Computed values

SnSi2O6 (C222), at p = 7.5 GPa by GGA-PBE => longest distance from Sn to its first shell of neighbours 1.931 Å, change in volume -9.538 %
MnCo7 (Pmm2) by GGA-PBE (remark: doubtful) => magnetic moment 1.0 μB/atom
wurtzite SiGe, at p = 4 GPa by HSE06@PBE => computed smallest direct gap 1.308 eV
CaTiO2Te (P3m1) by r²SCAN => density of states within about 0.2 eV of the Fermi level 0.145 states/eV per atom
zinc-blende InP (F-43m), -1.2% biaxial strain in the (110) plane by DFT-LDA => volume 24 Å³/atom [measured: unstrained InP (F-43m): volume 25.41 Å³/atom (diffraction)]
VTaSi2 (Cmmm), on the lattice of HfTaSi2 by GGA-PBE => mean Fermi velocity 4.547 10⁵ m/s
HfMoN2 (P-6) by GGA-PBEsol => volume 11 Å³/atom
KCoO2 (I-4), +1.5% isotropic strain within the (001) plane by GGA-PBE (remark: doubtful) => longest distance from K to its first shell of neighbours 2.816 Å
Pb4S3Se (R-3m), sheared by +3% between the [1-100] and [0001] axes by PET-OMAD-S (machine-learned potential) => energy relative to the unstrained cell 3.226 meV/atom, shear stress 1.289 GPa
RbLaHf2O6 (P4/mmm) by GGA-PBE => electron effective mass 0.55 m_e
NbWMo3 (Fmm2), -1% isotropic strain within the (001) plane by revPBE => density of states within about 0.2 eV of the Fermi level 0.515 states/eV per atom, mean in-plane stress, positive in tension -4.175 GPa
Al4NP3 (R3m) by PET-MAD-S 1.6 (machine-learned potential) => volume 18 Å³/atom